Simulation summary

Calculations on tetragonal BaAg2As2 (barium silver arsenide) [I4/mmm, no. 139] ([001] axis strained by +1.6%, remaining dimensions unchanged) with optB88-vdW yield a calculated bandgap energy of 0.00 eV.

With AM05, we obtain for Pb4MgS3Se2 [I4mm] (+3% shear strain between [100] and [001]) (remark: doubtful: the cells may differ in a second way, such as a distortion that only some of them made, so their differences needn't come from the stated change) a calculated bandgap energy of 0.74 eV.

With DFT-HSE06, we obtain for MoPd2 [Immm] a calculated bandgap energy of 0.00 eV.

With PBEsol+DMFT, we obtain for Pt10NiPd [P2/m] a calculated bandgap energy of 0.00 eV.

Calculations on Co3Ni5Sn4 [P3m1] with DFT-r2SCAN yield a calculated bandgap energy of 0.00 eV.

Calculations on trigonal B3N2As [P3m1, no. 156] with GFN1-xTB (tight binding) yield a calculated bandgap energy of 0.80 eV.

Calculations on wurtzite BP (+6.75% shear, axes [1-100] and [11-20]) with mBEEF yield a calculated bandgap energy of 0.51 eV. In experiments on unstrained BP (F-43m), the band gap is 2.0 eV (298 K).

Calculations on trigonal HfW2Se4Te2 [P3m1, no. 156] with DFT-HSE06 yield a calculated bandgap energy of 0.00 eV.

With DFT-r2SCAN, we obtain for tetragonal BaBi2N2 (barium bismuth nitride) [I4/mmm, no. 139] a calculated bandgap energy of 0.00 eV.

Calculations on cubic TiTcPdAl intermetallic [F-43m, no. 216] with DFT-PBEsol yield a calculated bandgap energy of 0.00 eV.

With SCAN, we obtain for monoclinic HSbS2 [C2/m, no. 12] a calculated bandgap energy of 1.41 eV.

Calculations on MnP-type NiGe ([001] axis strained by -1.5%, remaining dimensions unchanged) with DFT (LDA) yield a calculated bandgap energy of 0.00 eV.

With DFT-r2SCAN, we obtain for rhombohedral CoNi3GeSi3 [R3, no. 146] ((0001)-plane biaxial strain: +3%) a calculated bandgap energy of 0.00 eV.

With M06, we obtain for monoclinic HfPtSSe3 [Cm, no. 8] a calculated bandgap energy of 2.06 eV.

Calculations on trigonal Pb6SSe4Te [P3m1, no. 156] ((0001)-plane biaxial strain: +2.4%, cell clamped out of plane) with DFT-HSE06 yield a calculated bandgap energy of 0.95 eV.

Calculations on cubic ReSTe [F-43m, no. 216] with DFT-HSE06 yield a calculated bandgap energy of 0.57 eV.

With HSE12s, we obtain for B-type Sc2O3 [C2/m, no. 12] a calculated bandgap energy of 5.64 eV. Measurements on Sc2O3 (Ia-3) find a band gap of 6.3 eV.

With DFT-HSE06, we obtain for cubic Pu4BiP3 (plutonium bismuth phosphide) [Pm-3m, no. 221] a calculated bandgap energy of 0.00 eV.

Calculations on tetragonal Ta4Pt5Pd intermetallic [P4/mmm, no. 123] (+1.5% uniaxial deformation along [100]) with HISS+SOC yield a calculated bandgap energy of 0.00 eV.

With DFT-PBEsol, we obtain for Hf2SSeTe2 [Pmm2] (at 1 GPa) a calculated bandgap energy of 0.00 eV.

Calculations on trigonal AlAsSiS [P3m1, no. 156] ((0001)-plane biaxial strain: +1%) with RS-DDH yield a calculated bandgap energy of 1.97 eV.

With DFT-PBEsol, we obtain for In4Al2N3As3 [P3m1] (at 3 GPa) a calculated bandgap energy of 0.00 eV.

Calculations on VZnGa2 [I-4m2] (+2.4% uniaxial strain along [001]) with DFT-r2SCAN yield a calculated bandgap energy of 0.00 eV.

With DFT-r2SCAN, we obtain for orthorhombic Sc2MnNi2 intermetallic [Immm, no. 71] (remark: not the ground state) a calculated bandgap energy of 0.00 eV.